Crystal & Symmetry & System & Method & Cell volume per atom [Å³/atom] & experimental value \\
\hline
CH4N2O & Pnma & at 2 GPa & HSE06+D3 & 7.4 & - \\
sulphur dioxide & Aea2, No. 41 & - & HSE06+D3 & 19.0 & volume = 18.45 Å³/atom (143 K, diffraction) \\
CBrN & Pmmn & -0.8% biaxial strain in the (010) plane & PET-OMat-S+D3(BJ) (machine-learned potential) & 22.0 & - \\
ordered In$_{2}$Se$_{0.5}$S$_{0.5}$ & Amm2, No. 38 & +0.5% biaxial strain parallel to (001) & hybrid DFT (HSE06) & 26.2 & - \\
Hf$_{2}$NiCu$_{3}$AlGa & P3m1, No. 156 & under 5 GPa & DFT (r2SCAN) & 14.2 & - \\
bromoform (CHBr3) & P63 & at 1.5 GPa & SevenNet-l3i5+D3(BJ) (machine-learned potential) & 21.5 & - \\
wurtzite indium antimonide & - & under uniaxial strain of +2.4% in the [0001] direction & DFT (LDA) & 33.6 & unstrained InSb (F-43m): volume = 34.12 Å³/atom (diffraction) \\
L12 TiPt3 & Pm-3m & +0.5% uniaxial strain along [001] & DFT (r2SCAN) & 15.1 & unstrained TiPt3 (Pm-3m): volume = 14.80 Å³/atom (diffraction) \\
La4ZnAg2Ga & R-3m & R-3m order with 50% unlike pairs & DFT (r2SCAN) & 27.2 & - \\
cobalt distannide & I4/mcm, No. 140 & under uniaxial strain of -1.5% in the [001] direction & MACE-MPA-0 (machine-learned potential) & 18.4 & unstrained CoSn2 (I4/mcm): volume = 18.42 Å³/atom (diffraction) \\
In$_{3}$TiSn$_{2}$O$_{6}$ & C2/c, No. 15 & - & DFT-PBEsol & 15.1 & - \\
Cd$_{3}$Be$_{2}$S$_{5}$ & Imm2, No. 44 & - & DFT-PBEsol & 19.9 & - \\
V4CrCo3 & P4/mmm & -2% biaxial strain in the (001) plane & DFT-PBEsol & 11.5 & - \\
Hf$_{7}$AlC$_{2}$N$_{2}$ & Pmm2, No. 25 & - & DFT (r2SCAN) & 15.2 & - \\
CaTiSeO6 & P-31m & - & SevenNet-0 (machine-learned potential) & 13.0 & - \\
MnBSi & P2$_{1}$/m, No. 11 & - & PET-OMat-S (machine-learned potential) & 10.0 & - \\